Computed values

When Ca2PdH4 [I4/mmm] is calculated with r²SCAN+rVV10, the formation energy is -0.64 eV per atom.

When Sr2Ca3Pd2Pb [I-42m] is calculated with r2SCAN meta-GGA, the formation energy is -0.62 eV per atom.

When BiScGeTe4 [Cm] is calculated with r²SCAN+rVV10, the formation energy is -0.60 eV per atom.

When NbRhSn [F-43m] is calculated with r2SCAN meta-GGA, the formation energy is -0.58 eV per atom.

We ran r2SCAN meta-GGA on CaPd5 [P6/mmm] and found that its formation energy is -0.37 eV per atom.

When ZrGe2 [Cmcm] is calculated with r2SCAN meta-GGA, the formation energy is -0.63 eV per atom.

When hcp Zn [P63/mmc] is calculated with r2SCAN meta-GGA, the formation energy is 0.00 eV per atom.

When InAlS3 [Cc] is calculated with r2SCAN meta-GGA, the formation energy is -0.98 eV per atom.

We ran r2SCAN meta-GGA on LaIrGa2Si [I4mm] and found that its formation energy is -0.80 eV per atom.

We ran r2SCAN meta-GGA on BeMoO4 [P3121] and found that its formation energy is -2.37 eV per atom.

As measured, Ca2V2O7 (P-1) has a formation enthalpy of -3083 kJ/mol (298 K, Kubaschewski's thermochemical tables). We ran r2SCAN meta-GGA on Ca2V2O7 [C2/m] and found that its formation energy is -3.02 eV per atom.

We ran r2SCAN meta-GGA on KNb2O4 [Pmm2] and found that its formation energy is -2.59 eV per atom.

When CaAu2 [Imma] is calculated with r²SCAN+rVV10, the formation energy is -0.72 eV per atom.

We ran r2SCAN meta-GGA on Cu2Zn8S9 [P3m1] and found that its formation energy is -0.84 eV per atom.

Measurements on CaAl2 (Fd-3m) find a formation enthalpy of -100 kJ/mol. When C15 CaAl2 [Fd-3m] is calculated with GGA-PBE, the formation energy is -0.33 eV per atom.

We ran r2SCAN meta-GGA on Mg7(HPO4)4(PO4)2 [P-1] and found that its formation energy is -2.56 eV per atom.

When CuZn3Te4 [P63mc] is calculated with GGA-PBE, the formation energy is -0.33 eV per atom.

We ran r2SCAN meta-GGA on NaReN2 [P-6m2] and found that its formation energy is -0.48 eV per atom.

When Ba2IrGa [Pmmn] is calculated with r2SCAN meta-GGA, the formation energy is -0.43 eV per atom.

When Pt3Cu2Ga [P63/mcm] is calculated with GGA-PBEsol, the formation energy is -0.29 eV per atom.

We ran r²SCAN+rVV10 on Pd3H4 [Fm-3m] and found that its formation energy is 0.03 eV per atom.

When AsS2 [Pm] is calculated with r²SCAN+rVV10, the formation energy is 0.05 eV per atom.

When ZrIrSn [P-62c] is calculated with r2SCAN meta-GGA, the formation energy is -0.83 eV per atom.

When half-Heusler LiCdAs [F-43m] is calculated with r²SCAN+rVV10, the formation energy is -0.57 eV per atom.

We ran GGA-PBEsol on LiInCO4 [Pnma] and found that its formation energy is -1.63 eV per atom.

When Pb3TiO6 [R3] is calculated with r²SCAN+rVV10, the formation energy is -1.83 eV per atom.

When BaLuPt2 [P21/m] is calculated with r2SCAN meta-GGA, the formation energy is -1.09 eV per atom.

We ran r2SCAN meta-GGA on ErPd2Si2 [I4/mmm] and found that its formation energy is -0.96 eV per atom.

When SrCdGeS4 [I-4] is calculated with r2SCAN meta-GGA, the formation energy is -1.13 eV per atom.

In experiments on BaWO4 (I41/a), the formation enthalpy is -1703 kJ/mol, or -2.942 eV/atom (298 K). When scheelite-type BaWO4 [I41/a] is calculated with r2SCAN meta-GGA, the formation energy is -2.88 eV per atom.

When YRh2Ge2 [I4/mmm] is calculated with r2SCAN meta-GGA, the formation energy is -0.96 eV per atom.

When YCuOS [R-3m] is calculated with r2SCAN meta-GGA, the formation energy is -2.26 eV per atom.